Computed values

compound; space group; system; experiment; functional; volume [A^3/atom]
A7 antimony; -; -2.4% biaxial strain in the (0001) plane; unstrained Sb (R-3m): volume 29.96 Å³/atom (4 K, diffraction); PBE+D3; 30.7
MnKRbF5; C2/m, monoclinic; -; -; PBE+U; 17.0
Hg6SeS2Te3; P31m, trigonal; -; -; r2SCAN+SOC; 30.9
Zn5S4Se; R3m, rhombohedral; -; -; PBEsol; 19.9
In3As2Sb; I-4m2, tetragonal; -; -; PET-OMAD-S (machine-learned potential); 30.3
PtNi; R-3m, rhombohedral; -; -; EAM (force field); 12.7
AuCu6; R-3m; -1.5% uniaxial strain along [0001]; -; PBEsol; 12.3
CdAlS2Cl; P2/m; -; -; MACE-MPA-0 (machine-learned potential); 23.9
YSi2NbO8; I-4, tetragonal; -3.6% biaxial strain in the (001) plane; -; SevenNet-l3i5 (machine-learned potential); 9.9
Sn2FeCuO6; R3, rhombohedral; -; -; PBE; 12.0
Zn5HgS6; P3m1, trigonal; -; -; PBE; 21.3
Sn2Si2CGe3; Cmm2, orthorhombic; -; -; SevenNet-l3i5 (machine-learned potential); 22.0